Computed values

Formula & Space group & Functional & Atomic volume [Å³ per atom] & measured \\
\hline
InGa$_{2}$Al$_{3}$As$_{5}$P & Cm & MACE-MPA-0+D3(BJ) (machine-learned potential) & 23 & - \\
Zn$_{2}$CdSn$_{3}$O$_{6}$ & Cm & SevenNet-l3i5+D3(BJ) (machine-learned potential) & 17 & - \\
Mg$_{2}$TiSiO$_{6}$ & R3 & SevenNet-l3i5+D3(BJ) (machine-learned potential) & 10 & - \\
PbSi2Ge3 & Imm2 & GGA-PBEsol & 24 & - \\
rock-salt sodium bromide & Fm$\bar{3}$m & PET-OMAD-S (machine-learned potential) & 26 & volume 26.65 Å³/atom (305 K, diffraction) \\
Fe$_{3}$Co & Cmmm & MACE-MPA-0 (machine-learned potential) & 12 & - \\
Mg$_{6}$CdIn & P4/mmm & MACE-MPA-0 (machine-learned potential) & 22 & - \\
Nb$_{4}$Co$_{4}$SnPb$_{3}$ & P$\bar{4}$3m & GGA-PBEsol & 18 & - \\
Gd3InN & Pm-3m & r²SCAN & 23 & volume 23.00 Å³/atom (diffraction) \\
rutile SnO2 & P42/mnm & MACE-MPA-0+D3(BJ) (machine-learned potential) & 12 & volume 11.92 Å³/atom (diffraction) \\
Li$_{4}$TaBiNb$_{2}$O$_{12}$ & R3 & GGA-PBEsol & 11 & - \\
SnSi$_{3}$Ge$_{3}$C & Cm & GFN1-xTB (tight binding) & 20 & - \\
Ga$_{4}$Al$_{2}$AsP$_{5}$ & P1 & GFN1-xTB (tight binding) & 22 & - \\
orthorhombic Mn$_{2}$YGeC & Cmcm & GGA-PBEsol & 14 & - \\
CaSbAsO6 & P312 & r²SCAN & 12 & - \\
Sr$_{3}$GaN$_{3}$ & P6$_{3}$/m & r²SCAN & 19 & volume 19.25 Å³/atom (235 K, diffraction) \\